Computed values

r²SCAN+rVV10 predicts that Zr3SnC (Cmcm, No. 63) has a volume of 18.9 Å^3/atom.
r²SCAN predicts that AgTaWO6 (R3) has a volume of 12.9 Å^3/atom.
r²SCAN gives L12 Pt3Zn (Pm-3m) a volume of 14.8 Å^3/atom. Experimentally, it has a volume of 14.75 Å³/atom (diffraction).
HSE06 predicts that potassium dititanate (C2/m, No. 12) has a volume of 15.7 Å^3/atom.
r²SCAN+rVV10 predicts that Ba2Cd3Bi4 (Cmce, No. 64) has a volume of 31.5 Å^3/atom.
r²SCAN predicts that Ca2BiVO6 (Cmc21, No. 36) has a volume of 14.7 Å^3/atom.
r²SCAN predicts that Ce2Ni3Ru3B4 (P2/m, No. 10) has a volume of 12.2 Å^3/atom.
r²SCAN+rVV10 predicts that BiGe4Te5 (Immm) has a volume of 27.6 Å^3/atom.
r²SCAN gives Mg2Ir (I4/mmm) a volume of 16.5 Å^3/atom.
r²SCAN gives Zr63Zn (Im-3m, No. 229) a volume of 23.1 Å^3/atom.
r²SCAN predicts that Ru5ZnGe4 (P4/mmm, No. 123) has a volume of 13.6 Å^3/atom.
r²SCAN predicts that Bi7Ga16MoS32 (I4, No. 79) has a volume of 24.6 Å^3/atom.
r²SCAN gives Ca5Rh (Pnma, No. 62) a volume of 34.4 Å^3/atom.
r²SCAN predicts that Zr2CoAl3 (R-3m, No. 166) has a volume of 16.7 Å^3/atom.
r²SCAN+rVV10 predicts that CsSnSe3 (P-1) has a volume of 32.4 Å^3/atom.
r²SCAN gives TiNb3Sn2C2 (P3m1, No. 156) a volume of 15.7 Å^3/atom.